DFT results

* orthorhombic Ca3 F2 Ge1 (Cmcm): optB86b-vdW direction-averaged hole mass m_h (harmonic mean) 0.328 m0
* In6P5Sb (P3m1): revM11 calculated direct band gap 4.087 eV [expt.: In6P5Sb (alloy, F-43m): band gap = 1.03 eV (film, 10 K, fit to optical absorption spectrum)]